Computed values

Heusler MnCo2Sn, applied [110]–[001] shear of +3.38% by hybrid DFT (HSE06) -> net moment 1.86 μB per atom [expt.: unstrained MnCo2Sn (Fm-3m): saturation moment per atom = 1.27 μB]
MnFe2Al [Fm-3m], constrained to the MnFe2Ga lattice by DFT (PBEsol) -> net moment 0.51 μB per atom [expt.: unstrained MnFe2Al (Fm-3m): saturation moment per atom = 0.295 μB (spontaneous magnetisation)]